PbLaAlO4 (space group I4mm) by DFT-PBEsol → static dielectric constant κ 48.0
Co$_3$Pd intermetallic (space group R$\bar{3}$m, No. 166), -1% (0001) biaxial strain by DFT-PBEsol → out-of-plane strain ε$_⊥$ for the (0001) orientation 0.644 %
In3Ga3N4Sb2 (space group Cm), +1.5% biaxial strain in the (100) plane by DFT-PBEsol → lattice parameter a 12.63 angstrom, b 3.522 angstrom, lattice parameter c 10.40 angstrom, ρ$_{calc}$ 6.530 g/cc, mean nearest-neighbour (NN) spacing 2.136 angstrom, minimum first-shell distance around In 2.145 angstrom
Ni2VSb (space group Fm-3m) by PET-OMat-S (machine-learned potential) → ΔE$_f$ -0.04 eV atom⁻¹
gamma-P3N5 (space group Imm2), -1.2% biaxial strain in the (001) plane by DFT-PBEsol (remark: without LO-TO splitting) → top zone-centre optical mode 1174 cm^-1
HfGeSiS$_6$ (space group P2, No. 3) by WC → calculated electronic band gap 1.38 eV
Pt$_3$Al intermetallic (space group Pm$\bar{3}$m, No. 221), in the Pt$_3$Ni lattice by PET-OMat-S (machine-learned potential) → lowest optical phonon frequency at Γ (imaginary shown as negative) 106.4 cm^-1
MgB$_2$TiO$_6$ (space group R$\bar{3}$, No. 148) by DFT (LDA) → calculated direct gap E$_g$,dir 3.009 eV
Sc2PbTiO6 (space group Pmn21) by DFT-PBE → conduction-band effective mass 2.19 m₀
CoCuAl6 (space group P-6m2), at 2.5 GPa by DFT-PBEsol → volume per atom 14.2 Å^3/atom
Cs$_2$Pb$_2$ClBr$_5$ (space group Fmm2, No. 42) by SevenNet-l3i5 (machine-learned potential) → ΔE$_f$ -1.44 eV atom⁻¹
3R-MoS$_2$ (space group R3m, No. 160), +0.8% uniaxial strain parallel to [11$\bar{2}$0] by r²SCAN+rVV10 → volume per atom 18.1 Å^3/atom [lab value: unstrained MoS2 (R3m): volume = 17.61 Å³/atom (diffraction)]
MgZn2SeTe2 (space group Cm) by DFT (LDA) (remark: doubtful: it includes the strain energy of another functional's geometry) → ΔE$_f$ -0.60 eV atom⁻¹
WTiS$_2$Te$_2$, sheet by DFT (LDA) (remark: doubtful) → E$_{vac}$ − E$_F$ 5.01 eV
Bi$_2$Sr$_2$CaCu$_2$O$_8$ (Bi2212) (space group I4/mmm, No. 139), at a pressure of 3 GPa by PBE+D3(BJ) → volume per atom 13.9 Å^3/atom
CdHgS2 (space group P3m1) by optB88-vdW → volume per atom 26.8 Å^3/atom
BaSrHfTaO6 (space group F-43m) by MACE-MPA-0 (machine-learned potential) (remark: without LO-TO splitting) → top zone-centre optical mode 696 cm^-1
fluorite MgF$_2$ (space group Fm$\bar{3}$m, No. 225), -3% uniaxial strain parallel to [110] by rSCAN → strain-induced change in total energy 1.545 meV/atom, axial stress under uniaxial loading (tensile positive) -1.628 GPa
HfZrO$_4$ (hafnium zirconium oxide) (space group I$\bar{4}$m2, No. 119) by MACE-MPA-0 (machine-learned potential) → C$_{44}$ 20.04 GPa, Hill-averaged Poisson ratio 0.390, longitudinal sound velocity v$_l$ (polycrystalline) 5.773 km s⁻¹, v$_t$ (polycrystal) 2.454 km s⁻¹, Debye temperature from elastic constants 337.6 K
YCuAl intermetallic (space group P$\bar{6}$2m, No. 189) by LAK → electronic density of states near the Fermi level (within about 0.2 eV) 0.463 states/eV per atom
CrMoO$_6$ (chromium molybdenum oxide), sheet by DFT-PBEsol → mean nearest-neighbour (NN) spacing 1.700 angstrom, geometric thickness (center to center of the outermost atoms) 6.018 angstrom, lattice parameter a 3.533 angstrom, b 3.928 angstrom, average distance from the Cr site to its 5 nearest neighbors 1.823 angstrom
Nb$_2$CAl MAX phase (space group P6$_3$/mmc, No. 194) by WC (remark: doubtful: it includes the strain energy of another functional's geometry) → ΔE$_f$ -0.60 eV atom⁻¹
karrooite (MgTi$_2$O$_5$), -2% (100) biaxial strain by rigid-ion Morse (force field) → volume per atom 11.4 Å^3/atom [lab value: unstrained MgTi2O5 (Cmcm): volume = 11.37 Å³/atom (diffraction)]
SnGeSi$_2$O$_8$ (space group Pm, No. 6), +2% equibiaxial strain in (010), other strain components zero by HSE06@PBE → calculated electronic band gap 3.42 eV
orthorhombic ZnGeN$_2$ (space group Pna2$_1$, No. 33), strained +1.5% in shear between [001] and [010] by HSE06@PBE → calculated electronic band gap 3.26 eV [lab value: unstrained ZnGeN2 (Pna21): band gap = 3.2 eV]
Sn (space group Fm-3m) by DFT-PBEsol → calculated electronic band gap 0.00 eV [lab value: Sn (α, Fd-3m): band gap = 0.0 eV (300 K)]
CuO (copper oxide) (space group P6$_3$mc, No. 186) by DFT-HSE06 (remark: doubtful) → magnetic moment per atom 0.50 Bohr magnetons per atom
ZrTiCo$_2$Bi$_2$ intermetallic (space group P$\bar{4}$m2, No. 115) by DFT (LDA) → volume per atom 18.1 Å^3/atom
Ge$_3$N$_4$ (space group I$\bar{4}$3d, No. 220) by DFT-PBE → ⟨ε$_∞$⟩ 5.624
Mg$_7$ZnO$_8$ (magnesium zinc oxide) (space group Cmmm, No. 65), -0.75% uniaxial strain parallel to [100] by rigid-ion Morse (force field) → strain-induced change in total energy 0.438 meV/atom, axial stress under uniaxial loading (tensile positive) -1.987 GPa
Ag4MgGe (space group P-6m2) by DFT-PBE → electronic density of states near the Fermi level (within about 0.2 eV) 0.285 states/eV per atom
K2NiF4-type Sr$_2$SnO$_4$ (space group I4/mmm, No. 139), +1% (001) biaxial strain by HSE06@PBE → calculated electronic band gap 4.40 eV [lab value: unstrained Sr2SnO4 (Cmce): optical gap = 4.6 eV (roughly, at an unstated temperature, by optical absorption)]